{"compound": "orthorhombic ordered Ta0.25Nb0.75N", "space_group": "Pmm2, no. 25", "method": "DFT-PBEsol", "mean atomic volume [Å³/atom]": 10.7}
{"compound": "LiZnN", "space_group": "P4/nmm", "method": "DFT (LDA)", "mean atomic volume [Å³/atom]": 9.8, "experiment": "LiZnN (F-43m): volume 9.67 Å³/atom (diffraction)"}
{"compound": "monoclinic ordered In0.5Al0.5N", "space_group": "Cm, no. 8", "method": "PET-OMat-S (machine-learned potential)", "mean atomic volume [Å³/atom]": 13.1}
{"compound": "monoclinic ordered Mg1.5Zn1.5Al2N4", "space_group": "C2, no. 5", "method": "DFT-PBEsol", "mean atomic volume [Å³/atom]": 11.2}
{"compound": "hexagonal Nb6TaN7", "space_group": "P-6m2, no. 187", "method": "DFT-PBE", "mean atomic volume [Å³/atom]": 10.9}
{"compound": "tetragonal ordered Hf0.5Zr0.5Si0.5Ge0.5O4", "space_group": "I-4m2, no. 119", "system": "+1.5% [110] uniaxial strain", "method": "DFT-PBE", "mean atomic volume [Å³/atom]": 11.6}
{"compound": "monoclinic ordered In0.125Ga0.875Se0.5S0.5", "space_group": "Cm, no. 8", "system": "-2% [010] uniaxial strain", "method": "PET-OMAD-S+D3(BJ) (machine-learned potential)", "mean atomic volume [Å³/atom]": 21.9}
{"compound": "trigonal ordered Mg0.5Hg0.5Se", "space_group": "P3m1, no. 156", "system": "-0.75% [1-100] uniaxial strain", "method": "PW91", "mean atomic volume [Å³/atom]": 28.7}
{"compound": "GaAlNAs", "space_group": "P3m1", "system": "+2% biaxial strain in the (0001) plane", "method": "DFT-PBE", "mean atomic volume [Å³/atom]": 17.4}
{"compound": "hexagonal Ni3Ca4F14", "space_group": "P-62m, no. 189", "method": "PBE+U", "mean atomic volume [Å³/atom]": 12.4}
{"compound": "orthorhombic Sn2CuAu", "space_group": "Pnnm, no. 58", "method": "SevenNet-0 (machine-learned potential)", "mean atomic volume [Å³/atom]": 21.5}
{"compound": "Ta2NbN3", "space_group": "R32", "method": "SevenNet-l3i5 (machine-learned potential)", "mean atomic volume [Å³/atom]": 11.0}
{"compound": "Ga3AlP2As2", "space_group": "P3m1", "method": "DFT-PBEsol", "mean atomic volume [Å³/atom]": 21.4}
{"compound": "monoclinic Co3Li4OF8", "space_group": "Cm, no. 8", "system": "biaxially strained by -2% in the (100) plane", "method": "DFT-r2SCAN", "mean atomic volume [Å³/atom]": 9.1}
{"compound": "Pb2Sn2S2TeSe", "space_group": "Pmm2", "method": "PET-MAD-S 1.6 (machine-learned potential)", "mean atomic volume [Å³/atom]": 29.7}
{"compound": "wurtzite AlAs", "space_group": "P63mc", "method": "GFN1-xTB (tight binding)", "mean atomic volume [Å³/atom]": 21.7, "experiment": "AlAs (F-43m): volume 22.67 Å³/atom (diffraction)"}